Computed values

Compound & Space group & Functional & Result & measured \\
\hline
Cs2AuH & Cmcm & r2SCAN+rVV10 & splitting of the top two valence bands 1.65 eV & - \\
C6H14Cl5MoN2O2 & P-1 & r2SCAN+rVV10 & H–C nearest-neighbor distance 1.09 Å; C–O nearest-neighbor distance 1.25 Å; N–C nearest-neighbor distance 1.28 Å; C–Cl nearest-neighbor distance 1.67 Å; Mo–O nearest-neighbor distance 1.67 Å; Mo–Cl nearest-neighbor distance 2.36 Å & - \\
MnCu2Al3 & P4/mmm & DFT-r2SCAN & manganese 3d density of states at the Fermi energy per eV per manganese atom 0.50; copper 3d density of states at the Fermi energy per eV per copper atom 0.052; aluminum 3p density of states at the Fermi energy per eV per aluminum atom 0.18 & - \\
NiIr3 & P4/mmm & DFT-r2SCAN & average spin moment per Ni atom including induced moments 0.39 μ_B & - \\
Zn3PBr2F & Pm & r2SCAN+rVV10 shifted to the HSE06 gap & zero-frequency electronic refractive index 2.02; electronic contribution to the dielectric constant 4.06; real refractive index (589 nm) 2.10; long-wavelength birefringence 0.125; birefringence at 589 nm 0.151; V-number 15 & - \\
HfPd6Au2 & C2/m & DFT-r2SCAN & number of electrons in occupied 5d states per Hf atom 2.7; occupied Hf 5d band center relative to the Fermi level -3.50 eV; number of electrons in occupied 4d states per Pd atom 9.3; occupied Pd 4d band center relative to the Fermi level -2.65 eV; number of electrons in occupied 5d states per Au atom 9.6; occupied Au 5d band center relative to the Fermi level -4.72 eV & - \\
Ti2Ga & Cmcm & DFT-r2SCAN & volume 16.3 Å³ per atom & Ti2Ga (P63/mmc): volume = 16.15 Å³/atom (diffraction) \\
Ag2Ta2O7 & Fd-3m & DFT-r2SCAN & volume-normalised absorption cross-section of a small spherical particle in water over 400–700 nm 9.1 μm²/μm³; volume-normalised absorption cross-section of a small spherical particle in water over 700–1350 nm 13 μm²/μm³ & - \\
La2Rh4AuAs3 & P-4m2 & DFT-r2SCAN & real part of the dielectric constant at a wavelength of 633 nm 3.0; ε″(633 nm) 17 & - \\
Ba2YPtO6 & Fm-3m & DFT-r2SCAN & bulk modulus K 148 GPa & - \\
AuRhTe2 & R-3m & r2SCAN+rVV10 & Au–Te nearest-neighbor distance 2.58 Å; Rh–Te nearest-neighbor distance 2.64 Å & - \\
Cu6SnO8 & Fm-3m & r2SCAN shifted to the HSE06 gap & absorption coefficient at 589 nm from direct transitions 0.00 per μm; ideal solar cell efficiency for a 0.5 μm thick absorber with direct absorption only 12.5 % & - \\
BaMgIn2Al & I-4m2 & DFT-r2SCAN & real part of the dielectric constant at a wavelength of 633 nm -0.16; ε″(633 nm) 26 & - \\
C14H10CuN4O6S2 & P-1 & DFT-HSE06 & theoretical Eg 3.61 eV & - \\
Au3SnSb3 & P-1 & r2SCAN+rVV10 & number of electrons in occupied 5d states per Au atom 9.6; occupied Au 5d band center relative to the Fermi level -5.10 eV; number of electrons in occupied 5s states per Sn atom 1.7; occupied Sn 5s band center relative to the Fermi level -6.95 eV; number of electrons in occupied 5p states per Sn atom 2.4; occupied Sn 5p band center relative to the Fermi level -3.77 eV & - \\
NaSn5Br12 & C2/m & r2SCAN+rVV10 & net magnetization 0.05 μB/atom & - \\
ZrGe2O6 & P-31m & DFT-r2SCAN & Ge quadrupolar coupling magnitude 7.02 MHz; highest pure quadrupole resonance frequency of germanium 1.17 MHz; zz component of the O electric-field-gradient tensor in its principal axis system -8.57 ×10²¹ V/m²; (Vxx − Vyy)/Vzz at the O site 0.27; O quadrupolar coupling magnitude 5.30 MHz; highest pure quadrupole resonance frequency of oxygen 1.57 MHz & - \\
Ba2HgTe2F2 & P-4m2 & r2SCAN+rVV10 & splitting of the top two valence bands 0.00 eV & - \\
CaLaGa & P63/mmc & DFT-r2SCAN & volume-normalised absorption cross-section of a small spherical particle in water over 400–700 nm 18 μm²/μm³; volume-normalised absorption cross-section of a small spherical particle in water over 700–1350 nm 4.2 μm²/μm³ & - \\
Sc2Zn6Sn3 & P-62m & DFT-r2SCAN & ωp 2.62 eV; Fermi velocity vF (rms) 4.90 ×10⁵ m/s; ρ0λ product 35.9 ×10⁻¹⁶ Ω m²; ħω_p,min 2.56 eV; plasma frequency along the direction where it is highest 2.75 eV; electrical resistivity times electron mean free path (ρ·λ) for transport along the best axis 32.2 ×10⁻¹⁶ Ω m² & - \\
Sr3RhN3 & P63/m & DFT-r2SCAN & mean Bader atomic volume of strontium 19.6 Å3; mean Bader atomic volume of rhodium 20.6 Å3; mean Bader atomic volume of nitrogen 18.5 Å3 & - \\
RaSn3S4 & Pm & r2SCAN+rVV10 & Sn–S nearest-neighbor distance 2.51 Å; Ra–S nearest-neighbor distance 3.18 Å & - \\
eveite Mn2(AsO4)(OH) & - & r2SCAN+U & ∂Eg/∂p -35.4 meV/GPa; theoretical band gap volume deformation potential 2.50 eV; theoretical V(∂Eg^dir/∂V) 2.64 eV; slope of ln(magnetic moment) vs. ln(volume) 0.06; B 70.6 GPa & - \\
La3Ir4Al7 & C2/m & DFT-r2SCAN & maximum ρλ over the transport axes 40.0 ×10⁻¹⁶ Ω m² & - \\